Q: What does r2SCAN meta-GGA give for Ba24CoSn7O40 (space group I-4)?
A: The volume is 18.9 Å3/atom.

Task: estimate the r2SCAN+U result for V3Si2O8 (space group Pc, monoclinic).
Answer: volume 10.1 Å3/atom

In the lab, Pr2O3 (P321) shows a volume of 15.40 Å³/atom (diffraction).
Task: estimate the r2SCAN meta-GGA result for A-type praseodymium sesquioxide.
Answer: volume 16.0 Å3/atom

Task: estimate the optB86b-vdW result for Ca4MgN (space group Cmcm, orthorhombic).
Answer: volume 27.7 Å3/atom

Q: What does r2SCAN meta-GGA give for Cu(BF4)F (space group C2/c, monoclinic)?
A: The volume is 12.2 Å3/atom.

Q: What does r2SCAN+rVV10 give for Bi5CuS8 (space group C2/m, monoclinic)?
A: The volume is 24.2 Å3/atom.

Task: estimate the r2SCAN meta-GGA result for Ca5Nb4O15 (space group P-3c1, trigonal).
Answer: volume 12.6 Å3/atom

Task: estimate the HSEsol result for PbMg7Ga16Te16Se16 (space group C2, monoclinic).
Answer: volume 28.5 Å3/atom

Q: What does HSE06 hybrid DFT give for Li5TaO5 (space group C2/m)?
A: The volume is 9.7 Å3/atom.

As measured, Ni2SiO4 (Pnma) has a volume of 10.11 Å³/atom (diffraction).
Q: What does r2SCAN meta-GGA give for Ni2SiO4 (space group Pnma)?
A: The volume is 10.1 Å3/atom.

Task: estimate the r2SCAN meta-GGA result for AgCdInS3 (space group Cm).
Answer: volume 24.9 Å3/atom

Q: What does r2SCAN meta-GGA give for YHfN2 (space group R-3m, rhombohedral)?
A: The volume is 12.9 Å3/atom.

Task: estimate the r2SCAN meta-GGA result for Os3Ge7 (space group Im-3m, cubic).
Answer: volume 16.6 Å3/atom

Experimentally, RbCuO2 (Cmcm) has a volume of 19.50 Å³/atom (diffraction).
Q: What does r2SCAN+U give for RbCuO2 (space group Cmcm, orthorhombic)?
A: The volume is 19.4 Å3/atom.

When Pd2Ga (Pnma) is measured, the volume is 14.43 Å³/atom (295 K, diffraction).
Q: What does r2SCAN meta-GGA give for Pd2Ga (space group Pnma, orthorhombic)?
A: The volume is 14.6 Å3/atom.

Experiment gives Cu2S (P43212) a volume of 15.02 Å³/atom (diffraction).
Task: estimate the r2SCAN meta-GGA result for tetragonal chalcocite (cuprous sulfide).
Answer: volume 14.5 Å3/atom